Computed values

| compound | space group | case | method | remark | result | expt. |
|---|---|---|---|---|---|---|
| metacinnabar (HgS) | - | -3.6% [111] uniaxial strain | r²SCAN | - | unit cell dimension a 5.914 Å; mass per unit volume 7.484 g cm⁻³; average nearest-neighbour interatomic distance 2.559 Å; shortest S–neighbor distance in the first coordination shell 2.559 Å; longest S–X distance (X = first-shell neighbor) 2.574 Å; avg. transverse strain ε$_T$ 1.143 % | unstrained HgS (sphalerite, F-43m): a = 5.852 Å (298 K); unstrained HgS (β (black), F-43m): density 7.73 g/cm³ (powder) |
| tetragonal V$_{10}$MnCuSi$_4$ | I$\bar{4}$2m | - | r²SCAN | - | unit cell dimension a 6.554 Å; cell parameter along the c axis 9.323 Å; mass per unit volume 6.138 g cm⁻³; average nearest-neighbour interatomic distance 2.363 Å; shortest V–neighbor distance in the first coordination shell 2.215 Å; longest V–X distance (X = first-shell neighbor) 2.898 Å | - |
| YMoNi11 | Imm2 | - | PBE | - | unit cell dimension a 4.666 Å; lattice parameter b 8.244 Å; cell parameter along the c axis 8.330 Å | - |
| tetragonal V$_6$Ga$_2$C | I4/mmm | - | PBEsol | - | unit cell dimension a 5.738 Å; cell parameter along the c axis 6.895 Å; mass per unit volume 6.687 g cm⁻³; average nearest-neighbour interatomic distance 2.147 Å | - |
| monoclinic Sc$_4$PAsBi$_2$ | P2/m | (010) in-plane biaxial strain of -1% | r²SCAN | - | unit cell dimension a 6.828 Å; lattice parameter b 4.013 Å; cell parameter along the c axis 7.053 Å; mass per unit volume 6.389 g cm⁻³; average nearest-neighbour interatomic distance 2.762 Å; shortest P–neighbor distance in the first coordination shell 2.680 Å | - |
| monoclinic Ba$_3$In$_2$As$_2$P$_2$ | Cm | (001) in-plane biaxial strain of -1.5% | HSE06 | - | unit cell dimension a 14.68 Å; lattice parameter b 4.362 Å; cell parameter along the c axis 10.21 Å; mass per unit volume 5.210 g cm⁻³; average nearest-neighbour interatomic distance 2.784 Å; shortest Ba–neighbor distance in the first coordination shell 3.144 Å | - |
| HfZrTi2S4Se4 | C2/m | - | r2SCAN+D3(BJ) | - | unit cell dimension a 11.94 Å; lattice parameter b 7.183 Å; cell parameter along the c axis 8.573 Å; mass per unit volume 5.036 g cm⁻³; average nearest-neighbour interatomic distance 2.504 Å; angle β between the conventional lattice vectors a and c 133.4 deg | - |
| orthorhombic SrCaMg$_2$Ag$_4$ | Pmm2 | (010) in-plane biaxial strain of +2.4% | r²SCAN | - | unit cell dimension a 4.867 Å; lattice parameter b 6.998 Å; cell parameter along the c axis 5.911 Å; mass per unit volume 5.013 g cm⁻³; average nearest-neighbour interatomic distance 2.912 Å; shortest Ca–neighbor distance in the first coordination shell 3.202 Å | - |
| TiCo2B4 | Immm | - | r²SCAN | - | unit cell dimension a 2.989 Å; lattice parameter b 3.071 Å; cell parameter along the c axis 12.26 Å; mass per unit volume 6.167 g cm⁻³; average nearest-neighbour interatomic distance 1.916 Å | - |
| orthorhombic TiOCl | Pmmn | - | r2SCAN+D3(BJ) | - | unit cell dimension a 3.244 Å; lattice parameter b 3.987 Å; cell parameter along the c axis 7.433 Å; mass per unit volume 3.431 g cm⁻³; average nearest-neighbour interatomic distance 2.132 Å; shortest Ti–neighbor distance in the first coordination shell 1.996 Å | a = 3.361, b = 3.786, c = 8.045 Å (diffraction, on the paper's own axes), density 3.14 g/cm³ (FeOCl type, 293 K, pycnometry) |
| Zr2SeS | C2/c | - | PBEsol | - | unit cell dimension a 7.220 Å; lattice parameter b 11.33 Å; cell parameter along the c axis 5.106 Å; mass per unit volume 6.593 g cm⁻³; average nearest-neighbour interatomic distance 2.643 Å | - |
| triclinic Cs$_2$AlGaC$_4$O$_{12}$ | P$\bar{1}$ | -2% [100] uniaxial strain | r²SCAN | - | unit cell dimension a 4.658 Å; lattice parameter b 7.412 Å; cell parameter along the c axis 8.263 Å; mass per unit volume 3.762 g cm⁻³; average nearest-neighbour interatomic distance 1.521 Å; shortest Cs–neighbor distance in the first coordination shell 2.986 Å | - |
| orthorhombic EuOs$_2$Fe$_{10}$ | Immm | - | PBE+U | - | unit cell dimension a 4.688 Å; lattice parameter b 8.464 Å; cell parameter along the c axis 8.790 Å | - |
| PbH4 | I-43m | - | HSE06+D3 | doubtful: two programs disagree under rev-vdW-DF2 | unit cell dimension a 5.741 Å | - |
| Ti$_3$AlN$_2$ MAX phase | - | - | r²SCAN | - | unit cell dimension a 2.981 Å; cell parameter along the c axis 18.48 Å; mass per unit volume 4.637 g cm⁻³; average nearest-neighbour interatomic distance 2.202 Å | - |
| orthorhombic Ti$_6$CrSb$_2$ | Amm2 | +1% [001] uniaxial strain | PBEsol | - | unit cell dimension a 3.373 Å; lattice parameter b 12.51 Å; cell parameter along the c axis 7.329 Å; mass per unit volume 6.257 g cm⁻³; average nearest-neighbour interatomic distance 2.629 Å; shortest Sb–neighbor distance in the first coordination shell 2.820 Å | - |